Simulation summary

MACE-MPA-0 (machine-learned potential) gives Pd₃Au₃Al₂ in R3̄m (remark: without LO-TO splitting) a highest optical phonon frequency at Γ of 270 1/cm.
PET-MAD-S 1.6+D3(BJ) (machine-learned potential) predicts that NaO in Immm (-2.4% isotropic strain within the (010) plane) has an atomic volume of 12.1 Å³/atom. When unstrained NaO (P-62m) is measured, the volume is 12.40 Å³/atom (diffraction).